First-principles data

Crystal	Symmetry	Case	Functional	Remark	Result	experiment
TiBr3	-	sheet, +1.5% uniaxial strain along a shortest lattice vector, other dimensions held	DFT-PBE	-	calculated electronic band gap 0.0 eV	-
LaY4N5	R-3m	-	vdW-DF-cx	-	calculated lowest direct band-gap energy E_dir 0.417 eV	-
Fe2PtNi9	P4/mmm, #123	under uniaxial strain of -2% in the [100] direction	DFT-PBE	-	lattice parameter c 10.80 Å; ρ 10.11 g cm⁻³; average nearest-neighbor distance 2.482 Å; distance from platinum to the closest atom in its first coordination shell 2.520 Å; longest Pt–X distance (X = first-shell neighbor) 2.615 Å; mean transverse normal strain 0.795 %	-
BiSbSe2Te	-	ultrathin sheet, uniaxial strain of +4% parallel to the shortest primitive vector	RPBE	-	electron affinity (EA) 4.6 eV	-
SnSe	-	ultrathin sheet	hybrid DFT (HSE06)	doubtful: the k-points may have missed a band edge, or a crossing of bands	ionization potential 4.4 eV	-
Ba2FeTaO6	P4/mmm, #123	-	PET-OMat-S (machine-learned potential)	-	bulk modulus 142 GPa	-
ordered Mg0.25Cd0.75	Pm-3m, #221	-	DFT-PBEsol	-	C44 9.65 GPa; Poisson's ratio (Voigt–Reuss–Hill average) 0.400; longitudinal wave speed c_L in a polycrystal 3.177 km/s; S-wave velocity of the polycrystalline material 1.298 km/s; θ_D from the mean sound velocity 159.7 K	-
GdScFe4	F-43m	-	MACE-MPA-0 (machine-learned potential)	not the ground state	average volume per atom 15 Å³ per atom	-
ScNi5	P6/mmm, #191	under uniaxial strain of -2.4% in the [0001] direction	PET-OMat-S (machine-learned potential)	-	average volume per atom 13 Å³ per atom	unstrained ScNi5 (P6/mmm): volume 12.34 Å³/atom (diffraction)
NaLiTaNbO6	R3, #146	biaxially strained by +0.75% in the (0001) plane	DFT-PBE	-	average volume per atom 12 Å³ per atom	-
IrNi3GeSi3	Pm, #6	-	DFT (r2SCAN)	-	enthalpy of formation -0.5 eV atom⁻¹	-
rhombohedral Bi	R-3m	-1.5% biaxial strain in the (0001) plane, other dimensions held	PET-OMat-S (machine-learned potential)	without LO-TO splitting	top zone-centre optical mode 107 cm^-1	unstrained Bi (rhombohedral, R-3m): highest zone-centre phonon 90 cm⁻¹ (single crystal, 300 K, Raman scattering)